First-principles data

Formula  Symmetry  Case  Method  Remark  Result  experiment
Na₂In₂Se₃S  #8  -  PET-OMAD-S (machine-learned potential)  -  shear modulus (VRH average) 24.56 GPa; Young's modulus E in the Hill approximation 61.57 GPa; maximum phonon frequency at Γ (simulation cell) 237.6 cm-1; energy relative to the composition-weighted average of NaInS₂ and NaInSe₂ in their R3̄m forms 5.903 meV per atom; Poisson's ratio (Hill) 0.254; polycrystalline longitudinal sound velocity 3.895 km/s  -
hexagonal LaBr₃  -  -  DFT (PBE)  -  shear modulus (VRH average) 13.07 GPa; Young's modulus E in the Hill approximation 33.57 GPa; elastic stiffness c11 35.18 GPa; elastic stiffness c12 12.69 GPa; elastic stiffness c13 25.91 GPa  -
ScCuAs₂  #129  -  PET-OMAD-S (machine-learned potential)  -  shear modulus (VRH average) 54.08 GPa; Young's modulus E in the Hill approximation 137.3 GPa; elastic stiffness c11 177.9 GPa; elastic stiffness c12 72.90 GPa; elastic stiffness c13 66.55 GPa; elastic stiffness c33 134.9 GPa  -
Sn₂GeSi  #115  -  DFT (PBEsol)  -  shear modulus (VRH average) 32.88 GPa; Young's modulus E in the Hill approximation 82.46 GPa; elastic stiffness c11 103.3 GPa; elastic stiffness c12 25.00 GPa; elastic stiffness c13 39.74 GPa; elastic stiffness c33 87.15 GPa  -
HfTa₂CN₂  #156  -  PET-MAD-S 1.6 (machine-learned potential)  -  shear modulus (VRH average) 121.9 GPa; Young's modulus E in the Hill approximation 311.9 GPa; elastic stiffness c11 381.5 GPa; elastic stiffness c12 139.5 GPa; elastic stiffness c13 177.5 GPa; elastic stiffness c33 373.4 GPa  -
Ta₃HfC₄  #123  -  PET-OMAD-S (machine-learned potential)  -  shear modulus (VRH average) 161.8 GPa; Young's modulus E in the Hill approximation 408.7 GPa; elastic stiffness c11 494.2 GPa; elastic stiffness c12 255.5 GPa; elastic stiffness c13 110.3 GPa; elastic stiffness c33 650.6 GPa  -
NaAs₃  #166  -  PET-MAD-S 1.6 (machine-learned potential)  doubtful: the cell is unstable against strain in DFT  shear modulus (VRH average) 1.98 GPa; Young's modulus E in the Hill approximation 5.62 GPa; elastic stiffness c11 17.30 GPa; elastic stiffness c12 12.11 GPa; elastic stiffness c13 6.15 GPa; elastic stiffness c33 19.34 GPa  -
Ti2CuAg  P4/mmm  -  PET-OMAD-S (machine-learned potential)  -  shear modulus (VRH average) 36.12 GPa; Young's modulus E in the Hill approximation 98.52 GPa; elastic stiffness c11 142.1 GPa; elastic stiffness c12 106.0 GPa; elastic stiffness c13 105.9 GPa; elastic stiffness c33 171.8 GPa  -
B1 LaAs  -  -  DFT (PBEsol)  -  shear modulus (VRH average) 41.90 GPa; Young's modulus E in the Hill approximation 105.1 GPa; elastic stiffness c11 168.5 GPa; elastic stiffness c12 22.66 GPa; elastic stiffness c44 28.41 GPa; maximum phonon frequency at Γ (simulation cell) 153.5 cm-1  -
ScInN₂  #115  -  PET-MAD-S 1.6 (machine-learned potential)  -  shear modulus (VRH average) 49.24 GPa; Young's modulus E in the Hill approximation 131.8 GPa; elastic stiffness c11 230.6 GPa; elastic stiffness c12 61.48 GPa; elastic stiffness c13 116.5 GPa; elastic stiffness c33 168.3 GPa  -
HgTe  #216  -  DFT (PBEsol)  -  shear modulus (VRH average) 14.08 GPa; Young's modulus E in the Hill approximation 38.01 GPa; elastic stiffness c11 52.59 GPa; elastic stiffness c12 36.82 GPa; elastic stiffness c44 20.75 GPa; maximum phonon frequency at Γ (simulation cell) 132.5 cm-1  shear modulus = 14.7 GPa, Young's modulus = 39.4 GPa (290 K, Hill average from single-crystal stiffnesses), C11 = 53.6 GPa (cubic), C12 = 36.76 GPa (single crystal, 290 K, ultrasonic), C44 = 20.4 GPa (single crystal, 290 K)
B₄P₃N  #8  -  PET-OMAD-S (machine-learned potential)  -  shear modulus (VRH average) 144.7 GPa; Young's modulus E in the Hill approximation 345.9 GPa; maximum phonon frequency at Γ (simulation cell) 890.5 cm-1; energy relative to the composition-weighted average of BN and BP in their P63mc forms 340.0 meV per atom; Poisson's ratio (Hill) 0.195; empirical-model Hv 21.85 GPa  -
B1 ScSb  -  pressurized to 4.5 GPa  PET-OMAD-S (machine-learned potential)  -  shear modulus (VRH average) 38.93 GPa; Young's modulus E in the Hill approximation 101.4 GPa; elastic stiffness c11 213.3 GPa; elastic stiffness c12 21.84 GPa; elastic stiffness c44 19.11 GPa; Poisson's ratio (Hill) 0.303  -
InBN₂  #115  under biaxial strain of +1% in the (110) plane  DFT (PBEsol)  -  shear modulus (VRH average) 113.8 GPa; Young's modulus E in the Hill approximation 289.3 GPa; energy relative to the unstrained structure 2.030 meV per atom; mean in-plane stress (negative in compression) 3.475 GPa; Poisson's ratio (Hill) 0.271  -
BeZnS2  P-4m2  -  MACE-MPA-0 (machine-learned potential)  -  shear modulus (VRH average) 43.78 GPa; Young's modulus E in the Hill approximation 111.2 GPa; elastic stiffness c11 145.8 GPa; elastic stiffness c12 29.41 GPa; elastic stiffness c13 63.03 GPa; elastic stiffness c33 121.8 GPa  -
InBP₂  #115  -  DFT (PBEsol)  -  shear modulus (VRH average) 51.98 GPa; Young's modulus E in the Hill approximation 133.0 GPa; maximum phonon frequency at Γ (simulation cell) 634.5 cm-1; Poisson's ratio (Hill) 0.279; polycrystalline longitudinal sound velocity 6.176 km/s; polycrystalline transverse sound velocity 3.419 km/s  -